First-principles data

## orthorhombic Al2Mo (space group Cmmm)
optB86b-vdW results
theoretical band gap: 0.0 eV
measured: Al2Mo (phase not stated): band gap = 0 eV (metallic, no gap)

## tetragonal AuVTi2 (space group P4/mmm)
LDA (VWN) results
theoretical band gap: 0.0 eV

## monoclinic ordered CdS0.25Se0.75 (space group Pm)
r²SCANh results
theoretical band gap: 1.7 eV

## tetragonal Ga2ZnAuLa (space group I-4m2), same cell size and shape as LaCuZnGa2
optB88-vdW results
theoretical band gap: 0.0 eV

## zinc-blende AlAs (space group F-43m)
mBJ results
theoretical band gap: 2.2 eV
measured: band gap = 2.16 eV

## trigonal PtLaI (space group P-3m1)
rVV10 results
theoretical band gap: 1.1 eV

## LaZr2Zn (space group P4/mmm)
HSE06 results
theoretical band gap: 0.0 eV

## trigonal Cu2NaKSe2 (space group P-3m1)
LDA results
theoretical band gap: 0.5 eV

## hexagonal Cd3SeC3 (space group P-6m2)
HISS results
theoretical band gap: 0.0 eV

## tetragonal MgTe (space group P42/mnm), at 1 GPa
SCAN+rVV10 results
theoretical band gap: 3.1 eV
measured: MgTe (F-43m) at ambient pressure: band gap = 3.6 eV

## monoclinic PbCa2SrTe2Se2 (space group P2/m)
r²SCAN50+SOC results
theoretical band gap: 4.4 eV

## orthorhombic InI (space group Cmcm)
MS2 results
theoretical band gap: 1.4 eV

## orthorhombic GaMn2Y2 (space group Cmmm)
HSE06 results
theoretical band gap: 0.0 eV

## monoclinic AlAgMgTe3 (space group Cm)
HSE06 results
theoretical band gap: 1.6 eV

## VTaGe4 (space group P-1)
HSE06 results
theoretical band gap: 0.0 eV

## tetragonal TiHfGe2O8 (space group I-4), same cell size and shape as HfZrGe2O8
HSE12s results
theoretical band gap: 4.4 eV

## B2 MnNi, uniaxially strained by +4.5% along [111], zero transverse strain
HISS results
theoretical band gap: 0.0 eV
measured: unstrained MnNi (L1_0, P4/mmm): band gap = 0 eV (a metal, no gap)

## Ca2ZrTiN4 (space group P4mm)
HSE06 results
theoretical band gap: 2.2 eV

## orthorhombic perovskite GaLaO3
DD-PBE0 results
theoretical band gap: 5.9 eV
measured: band gap = 4.4 eV

## ScTiNi4Al2 (space group P4/mmm), on the lattice of ScTiCu4Al2
PBEsol results
theoretical band gap: 0.0 eV

## SrThF6 (space group Fm-3m)
HSE06 results
theoretical band gap: 8.7 eV

## RhAsSe (space group P213), at 5 GPa
DD-RSH-CAM results
theoretical band gap: 1.5 eV

## C40 CrSi2 (space group P6222), at 5 GPa
evGW@r²SCAN results
theoretical band gap: 0.6 eV
measured: CrSi2 (C40, P6222) at ambient pressure: band gap = 0.35 eV (thermal gap, resistivity and Hall effect)

## Ca4AsSeSCl (space group I-4m2)
PBEsol results
theoretical band gap: 1.2 eV

## Mg4Se3S (space group P63mc)
LDA results
theoretical band gap: 2.6 eV

## cubic SnCu2 (space group Fm-3m)
HSE06 results
theoretical band gap: 0.0 eV

## monoclinic BiAgBaTe3 (space group P21/m), same cell size and shape as BaAgBiSe3
r²SCANh results
theoretical band gap: 1.7 eV

## orthorhombic AsOF (space group Pna21), uniaxially strained by +3% along [001], zero transverse strain
rVV10 results
remark: doubtful: it relaxed to a cell whose proportions differ from the given one's by over 8%
theoretical band gap: 3.8 eV

## tetragonal InAu2Cu (space group P4/mmm)
HSE06 results
theoretical band gap: 0.0 eV

## orthorhombic Ga5N4P (space group Imm2)
HSE06 results
theoretical band gap: 0.6 eV

## Sc2RuAg2 (space group I4/mmm)
PBEsol results
theoretical band gap: 0.0 eV

## TiMo5 (space group Cmmm)
r²SCAN+SOC results
theoretical band gap: 0.0 eV